First-principles data

compound, space group, system, theory, remark, result, observed
BiSnSe3, P21/m, "(0 1 0) surface, 4.0 Å slab", PET-OMat-S (machine-learned potential), -, E_surf 0.21 J m⁻², -
ZrCaP2, R-3m, -, DFT (PBEsol), -, N(E) within ~0.4 eV of E_F 0.183 states/eV per atom, -
Al2Ga2InN5, Imm2, "neutral Ga-site vacancy (V(Ga)), 30 atoms/cell", r2SCAN+rVV10, -, M_tot per cell 3 Bohr magnetons; maximum local spin moment 0.588 Bohr magnetons, -
HfPo, Fm-3m, -, GAM, -, V/N 27.9 Å^3/atom, HfPo (P63/mmc): volume = 23.95 Å³/atom (diffraction)
CoMnS2, P-4m2, -, rev-vdW-DF2, -, V/N 16.1 Å^3/atom, -
In3Y10Te3, P-62m, "neutral In antisite on the Y site (In(Y)) (next to 2 In, 3 Te and 10 Y), relative to the pure elements, supercell of 32 atoms", PET-OMAD-S (machine-learned potential), -, E_f 0.98 eV, -
SbTe, P-3m1, "Mo on the Sb site (Mo(Sb)) (site 1 of 3), 1 of 18 replaced", DFT-LDA, doubtful: it includes the strain energy of another functional's geometry, substitution energy 1.63 eV, -
CuAg5, Cm, "(0 1 0) surface, 4.2 Å slab", DFT (PBEsol), doubtful, vacuum work function 4.48 eV, -